DFT results

| compound | symmetry | case | theory | remark | electron affinity χ [eV] | expt. |
|---|---|---|---|---|---|---|
| Hf$_{4}$Se$_{3}$S$_{5}$ | Cm | isolated sheet, 3 layers thick | HSE06@PBE | - | 4.81 | - |
| GaSe | P-6m2 | sheet, 2 layers | HSE06@PBE | - | 3.64 | GaSe (phase not stated): electron affinity 3.35 eV |
| WSeTe | P-3m1 | isolated sheet, 1-layer-thick film | PBE+D3(BJ) | doubtful | 3.81 | - |
| PbSn$_{3}$O$_{8}$(010) slab | Cmmm | thickness t = 10.3 Å | r2SCAN+D3(BJ) | - | 6.99 | - |
| Ga3AsSb2 | I-4m2 | (100) surface, 10.6 Å film | GGA-PBEsol | - | 4.15 | - |
| Ga$_{2}$AsP(010) slab | Cm | thickness t = 11.7 Å | GGA-PBEsol | - | 3.99 | - |
| rutile-type silicon dioxide(100) slab | - | thickness t = 8.5 Å | PBE0@PBE | - | 3.16 | SiO2 (amorphous): electron affinity 0.9 eV (300 K, approximate) |
| PbSb2O6-type calcium metaantimonate(11-20) slab | P-31m | thickness t = 10.6 Å | PBE+D3(BJ) | - | 5.02 | - |
| Cd4SSeTe2 | Cm | (010) surface, 11.0 Å film | GGA-PBE | - | 4.13 | - |
| Pb4SnS2Se3 | R-3m | (11-20) surface, 8.6 Å film | GGA-PBE | - | 3.48 | - |
| SnGe$_{3}$(100) slab | Pmn2$_{1}$ | 8.4 Å film with H-terminated surfaces | GGA-PBEsol | - | 3.57 | - |
| MoSeTe | R3m | sheet, 3 layers | r²SCAN | doubtful | 3.44 | - |
| YNbO4 | P2/c | (001) surface, 7.9 Å film | GGA-PBEsol | - | 3.65 | - |
| ScInN$_{2}$(010) slab | C2/m | thickness t = 6.5 Å | vdW-DF-cx | - | 3.86 | - |
| MgZnF$_{4}$(100) slab | Cmmm | thickness t = 12.9 Å | LDA | - | 4.77 | - |
| B1 sodium bromide(001) slab | - | thickness t = 9.1 Å | r²SCAN | - | 1.71 | NaBr (Fm-3m): electron affinity 0.4 eV (experimental parameter quoted from the review by Poole et al.) |